The (010) face of Ag₄SeTe (space group Pc, monoclinic) (film thickness 8.7 Å) was studied in PBEsol+D3(BJ), where its ionisation energy equals 4.90 eV.

Within DFT (PBE), the (11-20) face of SiWN₂ (space group P3m1, trigonal) (film thickness 7.2 Å) is found to have a WF of 4.66 eV.

Within DFT (PBE), the (010) surface of Ga2AlAs2Sb (space group Cm) (8.4 Å film) is found to have an ionisation energy of 4.93 eV.

SnGeS2Se2 (space group P21/m) was studied in DFT (r2SCAN) (remark: doubtful), where its electron effective mass equals 0.38 mₑ.

Within optB86b-vdW, the (10-10) face of Co₂PdSi₆ (space group P-3m1, trigonal) (film thickness 6.5 Å) (remark: doubtful: it includes the strain energy of another functional's geometry) is found to have a γ_surf of 1.83 J/m².

The (10-10) face of MnNbGe (space group P-62m, hexagonal) (film thickness 11.0 Å) was studied in DFT (r2SCAN), where its net magnetic moment μ equals 0.75 μB/atom.

hexagonal pentatitanium trisilicide was studied in DFT (PBEsol), where its DOS near E_F (about ±0.4 eV) equals 0.687 states/eV per atom.

Within DFT (PBE), LiNaO₈Cl₂ (space group Amm2, orthorhombic) is found to have an electron effective mass of 0.71 mₑ.

Measurements on VN (Fm-3m) find a work function of 3.56 eV. Within DFT (PBEsol), the (110) face of vanadium(III) nitride (space group F-43m, cubic) (film thickness 7.7 Å) is found to have a WF of 4.50 eV.

Within DFT (LDA), a neutral As self-interstitial (Asᵢ) in Al₂Ga₅As₇ (space group Cm, monoclinic) (42-atom host supercell, chemical potentials taken from the elemental phases) (remark: doubtful: it includes the strain energy of another functional's geometry) is found to have an energy of formation of 2.88 eV.

Within LAK, AgSbI₄ (space group P3m1, trigonal) (remark: doubtful: the average over energy may be far from the value at the Fermi level itself, and can even change the other way) is found to have a DOS near E_F (about ±0.4 eV) of 0.386 states/eV per atom.

MoWGeSi₃ (space group Amm2, orthorhombic) was studied in PW91 (remark: doubtful: it includes the strain energy of another functional's geometry), where its E_form equals -0.26 eV/atom.

Within DFT (PBEsol), N substituting for C (NC) in TaTiC₂ (space group R-3m, rhombohedral) (site fraction 1/14) is found to have a cell length a of 3.091 angstrom, a c-axis length of 15.09 angstrom, a mean dopant-site bond length (CN = 6) of 2.197 angstrom and a relative change in volume per atom of -0.329 %.

Within PET-MAD-S 1.6+D3(BJ) (machine-learned potential), a two-dimensional crystal of MoTeSe (space group C2/m, monoclinic) (layer number N = 1) is found to have an E_form of -0.43 eV/atom.

Within AM05, Ge substituting for Al (GeAl) in AlZr₂N MAX phase (12.5% Ge doping) is found to have a DOS near E_F (about ±0.4 eV) of 0.373 states/eV per atom.

InAlGaP₂As (space group Cm, monoclinic) was studied in DFT (r2SCAN), where its crystal density equals 4.216 g/cc, its average nearest-neighbor distance equals 2.414 angstrom, its cell length a equals 17.51 angstrom, its b equals 4.008 angstrom, its c-axis length equals 8.037 angstrom and its cell angle beta (conventional cell) equals 103.3 deg.

Within DFT (PBEsol), N substituting for O (NO) (site 2 of 4) in Zr₃HfO₈ (space group P-4m2, tetragonal) (6.25% N doping) is found to have a net spin magnetic moment per cell of 1 μB and a maximum site-projected spin moment of 0.420 μB.

Al substituting for Si (AlSi) in disilicon dinitride oxide (space group Cmc2₁, orthorhombic) (site fraction 1/12) was studied in DFT (r2SCAN), where its cell length a equals 8.960 angstrom, its b equals 5.529 angstrom, its c-axis length equals 4.896 angstrom, its mean dopant-site bond length (CN = 4) equals 1.807 angstrom and its relative change in volume per atom equals 2.141 %.

Within DFT (LDA), Sn substituting for In (SnIn) (6-fold site) in rhombohedral zinc thioindate (12.5% Sn doping) (remark: doubtful: the moment doesn't fit the electron count, so bands are partly filled on this k-mesh) is found to have a net spin magnetic moment per cell of 0.630 μB and a maximum site-projected spin moment of 0.165 μB.

zinc blende SiGe was studied in GFN1-xTB (tight binding), where its atomic volume equals 23.1 Å^3/atom.

Within PBE0@PBE, ZnCd₃S₄ (space group Cm, monoclinic) is found to have a calculated band gap E_g of 3.03 eV.

Within PBE+D3, the (110) face of GeSiO₄ (space group C222₁, orthorhombic) (film thickness 10.1 Å) is found to have an electron affinity (EA) of 4.48 eV.

When KYS2 (R-3m) is measured, the volume is 25.54 Å³/atom (293 K, diffraction). KYS2 (space group R-3m) was studied in PET-MAD-S 1.6 (machine-learned potential), where its atomic volume equals 25.9 Å^3/atom.

The (110) face of face-centered cubic elemental tin (film thickness 6.8 Å) was studied in BLYP, where its DOS near E_F (about ±0.2 eV) equals 0.438 states/eV per atom.